Calculated properties

Within DFT (LDA), KLi2As (space group R3m) (on the lattice of KLi2P) is found to have a calculated minimum direct band gap of 0.264 eV.
ZnBeTe2 (space group P-4m2) was studied in DSH, where its calculated minimum direct band gap equals 2.981 eV.
cubic boron nitride (ε_[001] = +1.2%, uniaxial) was studied in DFT-HSE06, where its calculated minimum direct band gap equals 10.53 eV, its strain energy E_s equals 2.016 meV atom⁻¹ and its uniaxial stress (tension positive) equals 9.293 GPa. In experiments on BN (hexagonal layered, P63/mmc), the smallest direct gap is 6.36 eV (film, 300 K, photocurrent excitation spectroscopy).
Within DFT-PBEsol, lithium tetraiodoaluminate (space group I-4) ((100) in-plane biaxial strain of -1.5%, no out-of-plane cell relaxation) is found to have a calculated minimum direct band gap of 3.615 eV.
Within SCAN0, ordered CsK0.5Rb0.5PtC2 (space group Cm) is found to have a calculated minimum direct band gap of 2.649 eV.
BaS2 (space group Immm) (+3.6% biaxial strain in the (010) plane, other dimensions held) was studied in DD-PBE0, where its calculated minimum direct band gap equals 3.030 eV.
Within HISS+SOC, SrCa4CdSe6 (space group C2/m) is found to have a calculated minimum direct band gap of 3.245 eV.
AuI (space group Cmme) was studied in HSE06+D3(BJ), where its calculated minimum direct band gap equals 2.652 eV.
calcium fluoride (space group Fm-3m) (ε_[110] = -2%, uniaxial) was studied in HISS, where its calculated minimum direct band gap equals 10.90 eV. Measurements on unstrained CaF2 (Fm-3m) find a smallest direct gap of 12.1 eV (far-UV reflectance).
Within DD-RSH-CAM, ZnK4Sb2 (space group R-3m) ((10-10) in-plane biaxial strain of +2%, no out-of-plane cell relaxation) is found to have a calculated minimum direct band gap of 1.893 eV.
Within DFT (LDA), Hf3S3SeTe2 (space group P31m) (+1.12% [11-20]/[0001] shear strain) (remark: doubtful: the gap is so narrow that the bands may be crossed or inverted) is found to have a calculated minimum direct band gap of 0.878 eV.
BaSI (space group Immm) was studied in DFT-HSE06, where its calculated minimum direct band gap equals 3.366 eV.
Within DD-PBE0, PbNa2GeBr6 (space group R3) (under 3 GPa) is found to have a calculated minimum direct band gap of 3.443 eV.
Ge2Bi2S5 (space group P-3m1) was studied in GW (G₀W₀@HSE06), where its calculated minimum direct band gap equals 1.035 eV.
Sn3HfSSe7 (space group P3m1) ((0001) in-plane biaxial strain of -1.2%) was studied in B3LYP, where its calculated minimum direct band gap equals 2.046 eV.
cadmium thioaluminate (space group R-3m) was studied in HSE06+D3(BJ), where its calculated minimum direct band gap equals 2.650 eV. As measured, CdAl2S4 (I-4) has a band gap of 3.82 eV (single crystal, 295 K, transmittance and reflectance).